formula	space group	case	experiment	functional	remark	result
monoclinic Ge9C(010) slab	Cm	7.7 Å film	-	HSE06 hybrid DFT	-	calculated VBM–CBM gap 0.45 eV
tetragonal La2Ni2Sn	P4/mbm	-	-	r2SCAN meta-GGA	-	unit-cell parameter a 7.581 angstrom; lattice constant c 3.907 angstrom; density ρ 7.601 g/cm³; mean NN distance 2.783 angstrom; minimum interatomic distance 2.517 angstrom
ScAl2N3	Cm	neutral Al-on-Sc antisite (site 2 of 2), 36-atom cell, from the pure elements	-	SevenNet-l3i5+D3(BJ) (machine-learned potential)	-	defect formation enthalpy ΔHf 0.10 eV
tetragonal Ba2Ga3Al4Ge	P-4m2	neutral native gallium interstitial (Ga(i)), 40-atom cell, from the pure elements	-	r²SCAN+SOC	doubtful: it includes the strain energy of another functional's geometry	defect formation enthalpy ΔHf 2.30 eV
Sc2Pt4AlSi3	P-4m2	neutral Sc-on-Pt antisite (site 3 of 3), 40-atom cell	-	MS-PBEl	-	density of electronic states g(E) within roughly 0.4 eV on either side of the Fermi level 0.479 states/eV per atom
trigonal ZrMo2O8	P-3m1	-	-	SCAN+rVV10	doubtful: it relaxed to a cell whose proportions differ from the given one's by over 8%	ΔHf -2.60 eV/atom
orthorhombic BaNiF4	Cmc2_1	-	-	r2SCAN meta-GGA	-	magnetization M 0.33 μB per atom
LiInI4O12	P-1	sheet, 2 layers	-	r²SCAN+D3(BJ)	-	electron affinity 3.43 eV
monoclinic USeO5	P2_1/m	oxygen-site sulfur (S(O)) (site 1 of 3), 1 in 20	-	HSE06+D3(BJ)	-	calculated largest Eg near the Fermi energy 3.113 eV; calculated gap between the highest occupied and lowest unoccupied levels 3.113 eV
ilmenite NiTiO3	R-3	-	ordered moment = 2.25 μB (ilmenite, for Ni)	r2SCAN meta-GGA	not the ground state	largest local magnetic moment (spin contribution) 1.627 μB
RbCrSe2	R3m	neutral Se vacancy (site 2 of 2), 28-atom cell	-	DFT (PBEsol)	-	total magnetization of the cell 23 μB; largest local magnetic moment (spin contribution) 3.094 μB
orthorhombic Pt2Al	Pnma	-	Pt2Al (Pmma): formation enthalpy = -264 kJ/mol (quoted from the de Boer 1988 and Pretorius 1991 compilations)	DFT-LDA	-	ΔHf -0.88 eV/atom
Al6Ge5	R-3c, no. 167	bismuth substitutional on aluminum, 8.33% Bi doping	-	DFT (PBEsol)	-	calculated gap between the highest occupied and lowest unoccupied levels 0.000 eV
orthorhombic SrPbCa2Zn2S6	Amm2	-	-	WC	doubtful: it includes the strain energy of another functional's geometry	ΔHf -1.40 eV/atom
W3GeSi5	-	film with its surfaces parallel to the (110) planes, about 9 Å thick	-	HSE06 hybrid DFT	-	density of electronic states g(E) within roughly 0.2 eV on either side of the Fermi level 0.344 states/eV per atom
Pd8Ag5Au	C2/m	-	-	r2SCAN meta-GGA	-	density of electronic states g(E) within roughly 0.4 eV on either side of the Fermi level 0.844 states/eV per atom; mixing energy relative to Pd4Au3 and Pd4Ag3 in the Immm structure -4.759 meV per atom